Q: What does LDA give for Cs2Sn2BrCl5 (Cm, monoclinic)?
A: The electron effective mass m* is 0.91 mₑ.

Q: What does r²SCAN give for antiperovskite Y3AlC?
A: The atomic volume is 23.3 Å3/atom.

Task: estimate the PBEsol result for MgAc2O4 (I4/mmm, tetragonal).
Answer: θ_D from the mean sound velocity 405.6 K

Task: estimate the PET-OMat-S (machine-learned potential) result for YSc2InN4 (Pmmm, orthorhombic) (+2.25% biaxial strain parallel to (010)).
Answer: total energy per atom referenced to zero strain 12.72 meV per atom and half-trace of the in-plane stress tensor (compression negative) 6.716 GPa

Task: estimate the AM05 result for CaGa2SiN4 (I-42m, tetragonal).
Answer: calculated E_gap 1.87 eV

Task: estimate the optB86b-vdW result for Ge13C (I-4m2, tetragonal) (+2% biaxial strain parallel to (001)).
Answer: calculated E_gap 0.00 eV

Q: What does PBEsol give for Sr2CN2F2 (P-3m1, trigonal)?
A: The compression modulus is 67 GPa.

Q: What does optB86b-vdW give for FeIr2 (P-3m1, trigonal)?
A: The calculated E_gap is 0.00 eV.

Task: estimate the SevenNet-l3i5 (machine-learned potential) result for FeRh3Al2 (P4/mmm, tetragonal) (-3% uniaxial deformation along [100]).
Answer: lowest Γ-point phonon frequency excluding acoustic modes (imaginary reported as negative) 87.74 1/cm

Q: What does PET-OMAD-S (machine-learned potential) give for TiNb (Fd-3m, cubic) (remark: without LO-TO splitting)?
A: The highest optical phonon frequency at Γ is 226 1/cm.

Task: estimate the PBEsol+D3(BJ) result for K4SSe (P4/mmm).
Answer: atomic volume 32.5 Å3/atom

Experiment gives unstrained ZnTe (P63mc) a volume of 27.59 Å³/atom (diffraction).
Task: estimate the r2SCAN+D3(BJ) result for wurtzite ZnTe (P63mc) (-0.75% biaxial strain in the (10-10) plane).
Answer: atomic volume 27.8 Å3/atom